Simulation summary

Formula  Symmetry  System  Theory  Remark  Result  experiment
19H-silicon carbide  -  -  DFT-PBE  -  volume 10.5 Å^3/atom  volume 10.34 Å³/atom (diffraction)
thortveitite-type cadmium pyroarsenate  C2/m, No. 12  -  DFT-PBEsol  -  volume 13.9 Å^3/atom  volume 13.55 Å³/atom (293 K, diffraction)
Nb2VCN2  P-3m1  -  DFT-PBEsol  -  net spin moment 0.00 μB/atom  -
FeB-type hafnium monosilicide  -  (001)-plane biaxial strain: +1.5%, cell clamped out of plane  SevenNet-0 (machine-learned potential)  -  energy relative to the unstrained structure 8.195 meV atom⁻¹; mean in-plane stress σ∥ (positive = tensile) 4.920 GPa  -
CuPt-ordered Ga2AsSb  R3m  -  revPBE+D3(BJ)  -  volume 25.5 Å^3/atom  -
Mo  Im-3m  -  RPBE  -  volume 16.0 Å^3/atom  volume 15.59 Å³/atom (diffraction)
TaSbO5  Cmcm, No. 63  -  DFT-PBE  -  volume 14.3 Å^3/atom  -
NbW2TiSi4  Pmm2, No. 25  +1% uniaxial strain parallel to [010]  DFT (r2SCAN)  -  longest W bond length in the first coordination shell 3.105 angstrom; average Poisson strain -0.393 %  -
Hf5C2N3  R-3m, No. 166  -1.5% (0001) biaxial strain  DFT-PBE  -  lattice constant a 3.194 angstrom; cell length c 40.02 angstrom; density 13.50 g cm⁻³; nearest-neighbor distance averaged over all atoms 2.261 angstrom; smallest first-neighbour distance of nitrogen 2.249 angstrom; longest N bond length in the first coordination shell 2.311 angstrom  -
SnSi3C4  Cm  -  PET-MAD-S 1.6 (machine-learned potential)  -  E_f 0.05 eV per atom  -
NiCo5Ti4  P4/mmm, No. 123  -  DFT-PBEsol  -  volume 12.1 Å^3/atom  -
V2TaN3  P-6m2, No. 187  -  DFT-PBE  doubtful  average DOS within approximately ±0.2 eV of the Fermi level 0.126 states/eV per atom  -
rock-salt germanium monosulfide  -  -  DFT (r2SCAN)  -  volume 19.5 Å^3/atom  GeS (Pnma): volume 20.54 Å³/atom (diffraction)
AlB7N8  Cmm2  -  PBE+D3(BJ)  -  calculated lowest direct bandgap 4.004 eV  -
SnKAsCl2  P-6m2, No. 187  -  DFT (r2SCAN)  doubtful: it includes the strain energy of another functional's geometry  E_f -0.96 eV per atom  -
BiTaK2O6  Fm-3m, No. 225  -  DFT (r2SCAN)  -  Voigt–Reuss–Hill shear modulus 108.5 GPa; Young's modulus (Voigt–Reuss–Hill average) 265.7 GPa; C11 363.1 GPa; C12 59.54 GPa; C44 86.45 GPa  -
vanadium(II) bromide  P-3m1, No. 164  -  PET-OMat-S+D3(BJ) (machine-learned potential)  not the ground state  C44 11.47 GPa; Hill-averaged Poisson ratio 0.230  -
Cs2ClBr  C2/m, No. 12  +1.6% (001) biaxial strain  PET-OMat-S (machine-learned potential)  -  energy relative to the unstrained structure 1.490 meV atom⁻¹; mean in-plane stress σ∥ (positive = tensile) 0.306 GPa  -
Al5P4As  Imm2  -  HSE06@PBE  -  calculated lowest direct bandgap 2.119 eV  -
RuMo  P-6m2  on the lattice of RuIr  DFT-PBE  -  average DOS within approximately ±0.2 eV of the Fermi level 0.874 states/eV per atom; average vF 5.319 10⁵ m/s  -
alpha-gallium phosphate  P3_121, No. 152  -  SCAN  -  calculated band gap 4.92 eV  band gap 7.1 eV
AlCrTiC  P3m1, No. 156  -3% uniaxial strain parallel to [0001]  DFT-PBEsol  -  lattice constant a 2.939 angstrom; cell length c 25.41 angstrom; density 4.854 g cm⁻³; nearest-neighbor distance averaged over all atoms 2.161 angstrom; smallest first-neighbour distance of titanium 2.058 angstrom; longest Ti bond length in the first coordination shell 2.063 angstrom  -
PtPdSi  P-62m  -  DFT-PBE  -  average DOS within approximately ±0.2 eV of the Fermi level 0.190 states/eV per atom; Voigt–Reuss–Hill shear modulus 52.98 GPa; Young's modulus (Voigt–Reuss–Hill average) 145.8 GPa; C11 265.5 GPa; C12 193.3 GPa; C13 164.1 GPa  -
CuPt-ordered Ga2PAs  R3m, No. 160  +1.5% (0001) biaxial strain  DFT-PBE  -  volume 22.8 Å^3/atom  -
Co2ReMoP2  Pmn2_1, No. 31  -  DFT-PBE  -  average DOS within approximately ±0.4 eV of the Fermi level 0.741 states/eV per atom  -
wurtzite aluminum antimonide  -  (0001)-plane biaxial strain: -4.5%, cell clamped out of plane  HSE06@PBE  -  calculated lowest direct bandgap 2.187 eV  unstrained AlSb (zincblende, F-43m): smallest direct gap 2.3 eV (295 K, critical point E0, electroreflectance)
InSc7N8  R-3m, No. 166  [0001], [1-100] shear strain component = +3.38%  PET-OMat-S (machine-learned potential)  -  energy relative to the unstrained structure 4.820 meV atom⁻¹; tangential stress 3.928 GPa  -
ZnSnO2  P4mm, No. 99  -  DFT (r2SCAN)  -  electron effective mass 0.50 m0  -
niobium  -  -  DFT (r2SCAN)  -  volume 18.3 Å^3/atom  volume 18.07 Å³/atom (diffraction)
ScInCu2O4  P-3m1, No. 164  -  DFT-PBE  -  lattice constant a 3.291 angstrom; cell length c 11.56 angstrom; density 5.372 g cm⁻³; nearest-neighbor distance averaged over all atoms 1.924 angstrom  -
Sn3In3ZrBa  P4mm, No. 99  using the CaZrIn3Sn3 cell parameters  DFT-PBE  -  average DOS within approximately ±0.2 eV of the Fermi level 0.496 states/eV per atom  -
Co6WAl  P-6m2, No. 187  -  PET-OMat-S (machine-learned potential)  -  incompressibility 193 GPa  -